Computed values

| Formula | Symmetry | System | experiment | Functional | Result |
|---|---|---|---|---|---|
| Al₂Ga₃InN₆ | P3m1 | - | - | SevenNet-0 (machine-learned potential) | shear modulus (VRH average) 84.28 GPa; Young's modulus E in the Hill approximation 217.9 GPa; C11 293.9 GPa; C12 127.2 GPa; C13 103.1 GPa; C33 321.3 GPa |
| Al₄NbTi | Amm2 | - | - | MACE-MPA-0 (machine-learned potential) | shear modulus (VRH average) 78.66 GPa; Young's modulus E in the Hill approximation 198.7 GPa; Voigt-Reuss-Hill Poisson ratio ν_VRH 0.263; longitudinal sound velocity vl (polycrystalline) 7.522 km/s; isotropic aggregate VS 4.266 km/s; Debye temperature from elastic wave velocities 561.3 K |
| CuCo₇ | C2/m | - | - | MEAM (force field) | shear modulus (VRH average) 80.50 GPa; Young's modulus E in the Hill approximation 210.8 GPa; Voigt-Reuss-Hill Poisson ratio ν_VRH 0.309; longitudinal sound velocity vl (polycrystalline) 5.756 km/s; isotropic aggregate VS 3.024 km/s; Debye temperature from elastic wave velocities 449.7 K |
| In2Al3As5 | C2 | - | - | SevenNet-l3i5+D3(BJ) (machine-learned potential) | shear modulus (VRH average) 26.42 GPa; Young's modulus E in the Hill approximation 69.41 GPa |
| RuIn | Pm3̄m | - | - | PET-OMat-S (machine-learned potential) | shear modulus (VRH average) 67.05 GPa; Young's modulus E in the Hill approximation 175.7 GPa; C11 211.3 GPa; C12 126.1 GPa; C44 90.87 GPa; Voigt-Reuss-Hill Poisson ratio ν_VRH 0.310 |
| MgBaRb₂P₂O₈ | P3̄m1 | - | - | DFT (PBEsol) | shear modulus (VRH average) 39.53 GPa; Young's modulus E in the Hill approximation 101.4 GPa; C11 157.2 GPa; C12 72.23 GPa; C13 23.77 GPa |
| Ba2TiRuO6 | Amm2 | - | - | MACE-MPA-0 (machine-learned potential) | shear modulus (VRH average) 63.08 GPa; Young's modulus E in the Hill approximation 163.6 GPa; Voigt-Reuss-Hill Poisson ratio ν_VRH 0.296; longitudinal sound velocity vl (polycrystalline) 5.821 km/s; isotropic aggregate VS 3.131 km/s; Debye temperature from elastic wave velocities 438.1 K |
| ScInO₃ | P3m1 | - | - | MACE-MPA-0+D3(BJ) (machine-learned potential) | shear modulus (VRH average) 31.09 GPa; Young's modulus E in the Hill approximation 81.72 GPa; C11 225.0 GPa; C12 106.8 GPa; C13 48.36 GPa; C33 46.43 GPa |
| Cu₂VYSi₄ | P4mm | - | - | PET-MAD-S 1.6 (machine-learned potential) | shear modulus (VRH average) 71.12 GPa; Young's modulus E in the Hill approximation 177.3 GPa; C11 178.8 GPa; C12 85.48 GPa; C13 84.62 GPa; C33 182.5 GPa |
| Sn₂AgCo | Pmn2₁ | - | - | MACE-MPA-0 (machine-learned potential) | shear modulus (VRH average) 18.94 GPa; Young's modulus E in the Hill approximation 51.84 GPa |
| In5GaN6 | P31m | - | - | GFN1-xTB (tight binding) | shear modulus (VRH average) 31.82 GPa; Young's modulus E in the Hill approximation 84.30 GPa; C11 126.0 GPa; C12 58.56 GPa; C13 52.43 GPa; C33 142.7 GPa |
| C | Fd-3m | at 8 GPa | C (Fd-3m) at ambient pressure: C11 = 1079 GPa (single crystal, 300 K); C (diamond, Fd-3m) at ambient pressure: shear modulus = 540 GPa (298 K, polycrystalline average), Young's modulus = 1100 GPa, C12 = 124 GPa (single crystal, 298 K), C44 = 578 GPa (single crystal, 298 K, adiabatic) | DFT (PBE) | shear modulus (VRH average) 534.5 GPa; Young's modulus E in the Hill approximation 1159 GPa; C11 1093 GPa; C12 149.6 GPa; C44 581.3 GPa |
| InSb-I | - | - | shear modulus = 22.1 GPa (isotropic average of measured elastic constants), Young's modulus = 61.9 GPa (zincblende, isotropic polycrystal average), C11 = 67.2 GPa (ZnS type, single crystal, adiabatic), C12 = 36.45 GPa (single crystal, 300 K), C44 = 30.2 GPa (cubic, single crystal, 298 K), Poisson's ratio = 0.298 (isotropic average of measured elastic constants) | DFT (PBEsol) | shear modulus (VRH average) 20.15 GPa; Young's modulus E in the Hill approximation 52.18 GPa; C11 60.66 GPa; C12 33.29 GPa; C44 26.11 GPa; Voigt-Reuss-Hill Poisson ratio ν_VRH 0.295 |
| Au₂PdPt | P2/m | - | - | EAM (force field) | shear modulus (VRH average) 37.10 GPa; Young's modulus E in the Hill approximation 104.5 GPa; Voigt-Reuss-Hill Poisson ratio ν_VRH 0.408; longitudinal sound velocity vl (polycrystalline) 3.620 km/s; isotropic aggregate VS 1.426 km/s; Debye temperature from elastic wave velocities 191.6 K |
| Pb₃HgSTe₃ | Pmm2 | - | - | DFT (PBEsol) | shear modulus (VRH average) 21.18 GPa; Young's modulus E in the Hill approximation 53.81 GPa |
| cristobalite-type BPO₄ | - | - | - | PBE+D3(BJ) | shear modulus (VRH average) 65.11 GPa; Young's modulus E in the Hill approximation 147.9 GPa; C11 154.5 GPa; C12 -27.79 GPa; C13 55.70 GPa |
| Li₄Mg₂SiSn | Cmm2 | - | - | MACE-MPA-0 (machine-learned potential) | shear modulus (VRH average) 26.05 GPa; Young's modulus E in the Hill approximation 64.13 GPa; Voigt-Reuss-Hill Poisson ratio ν_VRH 0.231; longitudinal sound velocity vl (polycrystalline) 5.324 km/s; isotropic aggregate VS 3.149 km/s; Debye temperature from elastic wave velocities 399.0 K |
| TiBaS₃ | R3m | - | - | DFT-LDA | shear modulus (VRH average) 35.62 GPa; Young's modulus E in the Hill approximation 93.02 GPa; energy difference ΔE with respect to the Amm2 phase -0.46 meV per atom; Voigt-Reuss-Hill Poisson ratio ν_VRH 0.306; longitudinal sound velocity vl (polycrystalline) 5.361 km/s; isotropic aggregate VS 2.837 km/s |
| ZrTiSi2 | Cmmm | - | - | MACE-MPA-0 (machine-learned potential) | shear modulus (VRH average) 33.97 GPa; Young's modulus E in the Hill approximation 92.76 GPa |
| Al₅Y₂N₇ | R3̄m | - | - | PET-MAD-S 1.6 (machine-learned potential) | shear modulus (VRH average) 141.1 GPa; Young's modulus E in the Hill approximation 347.2 GPa; C11 419.7 GPa; C12 148.8 GPa; C13 65.84 GPa; C33 530.7 GPa |
| AlScY₂N₄ | P2/m | - | - | DFT (PBEsol) | shear modulus (VRH average) 117.6 GPa; Young's modulus E in the Hill approximation 292.1 GPa; Voigt-Reuss-Hill Poisson ratio ν_VRH 0.242; longitudinal sound velocity vl (polycrystalline) 8.111 km/s; isotropic aggregate VS 4.731 km/s |
| La₂GeI₂ | R3̄m | - | - | r2SCAN+D3(BJ) | shear modulus (VRH average) 14.15 GPa; Young's modulus E in the Hill approximation 35.37 GPa; C11 61.08 GPa; C12 16.40 GPa; C13 10.77 GPa |
| Ni₃Fe₂Mn | Pmma | - | - | PET-OMat-S (machine-learned potential) | shear modulus (VRH average) 70.67 GPa; Young's modulus E in the Hill approximation 174.3 GPa; Voigt-Reuss-Hill Poisson ratio ν_VRH 0.233; longitudinal sound velocity vl (polycrystalline) 4.924 km/s; isotropic aggregate VS 2.906 km/s; Debye temperature from elastic wave velocities 426.8 K |
| AlGaIn₆N₈ | Pm | - | - | GFN1-xTB (tight binding) | shear modulus (VRH average) 31.15 GPa; Young's modulus E in the Hill approximation 82.83 GPa; Voigt-Reuss-Hill Poisson ratio ν_VRH 0.330; empirically predicted hardness HV 4.704 GPa; longitudinal sound velocity vl (polycrystalline) 4.603 km/s; isotropic aggregate VS 2.321 km/s |
| cubic SnTe | - | - | shear modulus = 20.8 GPa (isotropic average of measured elastic constants), Young's modulus = 51.2 GPa (ultrasonic pulse echo), C11 = 112.5 GPa (298 K), C12 = 7.5 GPa (298 K), C44 = 9.69 GPa (298 K), Poisson's ratio = 0.267 (isotropic average of measured elastic constants) | r2SCAN meta-GGA | shear modulus (VRH average) 29.95 GPa; Young's modulus E in the Hill approximation 73.16 GPa; C11 125.5 GPa; C12 2.88 GPa; C44 17.71 GPa; Voigt-Reuss-Hill Poisson ratio ν_VRH 0.221 |
| Ga₃InTeSe₃ | P3m1 | - | - | PET-OMAD-S+D3(BJ) (machine-learned potential) | shear modulus (VRH average) 19.25 GPa; Young's modulus E in the Hill approximation 49.06 GPa; C11 79.64 GPa; C12 26.14 GPa; C13 15.85 GPa; C33 57.62 GPa |
| Cu3Au-type Ir₃Nb | - | - | - | MACE-MPA-0 (machine-learned potential) | shear modulus (VRH average) 202.3 GPa; Young's modulus E in the Hill approximation 514.5 GPa; C11 607.5 GPa; C12 259.0 GPa; C44 223.5 GPa; Voigt-Reuss-Hill Poisson ratio ν_VRH 0.271 |
| wurtzite GaSb | P63mc | at 0.5 GPa | GaSb (F-43m) at ambient pressure: Young's modulus = 85 GPa (polycrystal, 298 K); GaSb (phase not stated) at ambient pressure: shear modulus = 34.2 GPa (isotropic average) | MACE-MPA-0 (machine-learned potential) | shear modulus (VRH average) 26.61 GPa; Young's modulus E in the Hill approximation 68.21 GPa; C11 88.42 GPa; C12 38.02 GPa; C13 27.01 GPa; C33 107.8 GPa |
| NaSb | P4/mmm | - | - | MACE-MPA-0 (machine-learned potential) | shear modulus (VRH average) 16.19 GPa; Young's modulus E in the Hill approximation 42.10 GPa; C11 67.09 GPa; C12 24.89 GPa; C13 16.55 GPa; C33 66.08 GPa |
| SrBa₂O₃ | P3̄m1 | - | - | rigid-ion Morse (force field) | shear modulus (VRH average) 32.43 GPa; Young's modulus E in the Hill approximation 82.96 GPa; C11 102.3 GPa; C12 35.46 GPa; C13 49.21 GPa; C33 91.26 GPa |
| zinc-blende AlSb | - | - | shear modulus = 32.5 GPa (isotropic average), Young's modulus = 79.4 GPa (zincblende, isotropic polycrystal average), C11 = 89.39 GPa (sphalerite, 300 K, ultrasonic wave propagation), C12 = 44.2 GPa (300 K), C44 = 40.76 GPa (single crystal, 298 K) | rSCAN | shear modulus (VRH average) 32.88 GPa; Young's modulus E in the Hill approximation 82.45 GPa; C11 86.54 GPa; C12 40.41 GPa; C44 41.70 GPa |
| BiAu₂ | Fd3̄m | - | - | PET-MAD-S 1.6 (machine-learned potential) | shear modulus (VRH average) 18.23 GPa; Young's modulus E in the Hill approximation 51.94 GPa; C11 133.4 GPa; C12 104.9 GPa; C44 21.49 GPa; Voigt-Reuss-Hill Poisson ratio ν_VRH 0.424 |